DFT results

Compound	System	Method	Remark	Highest Γ-point phonon frequency [cm-1]	lab value
double perovskite Ba₂MgUO₆	biaxially strained by +2% in the (111) plane	DFT-PBEsol	without LO-TO splitting	728	unstrained Ba2MgUO6 (Fm-3m): highest zone-centre phonon 753 cm⁻¹ (powder, Raman)